Simulation summary

GGA-PBEsol predicts that PdFeOTe (Pmmn) (↑↑↓↓ spin order) has a mean NN distance of 2.328 Å. AM05 gives MgCuZn2Se4 (I-42m) an average DOS within approximately ±0.2 eV of the Fermi level of 0.649 states/eV per atom. PBEsol+DMFT predicts that WPd2Au (R-3m) has a max. long-lived d moment (PM state) of 0.041 Bohr magnetons, an instantaneous d-shell moment (maximum over sites) of 0.744 Bohr magnetons and a quasiparticle mass enhancement 1/Z of 1.035. HSE gives Ca4Mg4Si3Ge (I4mm) (biaxial ε_∥ = +0.5%, (001) plane) a length of lattice vector a of 6.234 Å, a unit-cell parameter c of 14.58 Å, a mass per unit volume of 2.429 g/cm3, a mean NN distance of 2.876 Å, a shortest bond length from Mg to its first coordination sphere of 2.764 Å and a maximum distance from Mg to its first-shell neighbors of 3.351 Å. SG4 gives Ti3PtB4 (Pmmm) an average DOS within approximately ±0.2 eV of the Fermi level of 0.317 states/eV per atom. GGA-PBEsol predicts that Ca3Hf2Te7 (I4/mmm) has a volume per atom of 32.5 Å³ per atom. TASK gives LiAlSe2 (I-42d) (uniaxially strained by -1.6% along [100]) an effective mass of electrons of 0.40 m_e. GGA-PBEsol gives MgPb3S2SeTe (I4mm) a volume per atom of 27.1 Å³ per atom. DFT-LDA predicts that KTlBr2 (R-3m) has a ΔH_f of -1.47 eV atom⁻¹. HSE predicts that AgAlSnTe4 (I-4) has a computed E_g (direct) of 1.586 eV. r²SCAN gives Mg2GeO4 (Fd-3m) (at a pressure of 5 GPa) a hole effective mass (harmonic mean over directions) of 0.951 m_e. MS-PBEl predicts that SnTiPtSe6 (P-31c) has a computed energy band gap of 0.33 eV. Measurements on BeLi2F4 (R-3) find a volume of 10.82 Å³/atom (diffraction). r²SCAN gives BeLi2F4 (I-42m) a volume per atom of 9.9 Å³ per atom. SevenNet-0 (machine-learned potential) gives Tb3Ga5O12 garnet a volume per atom of 12.0 Å³ per atom. GLLB-SC gives C18H12F4 (P-1) a computed E_g (direct) of 2.248 eV. r2SCAN+D3(BJ) predicts that HfTe2 (P63mc) (+0.8% biaxial strain in the (0001) plane) has a length of lattice vector a of 4.001 Å, a unit-cell parameter c of 13.67 Å, a mass per unit volume of 7.597 g/cm3, a mean NN distance of 2.884 Å, a shortest bond length from Hf to its first coordination sphere of 2.882 Å and a maximum distance from Hf to its first-shell neighbors of 2.887 Å.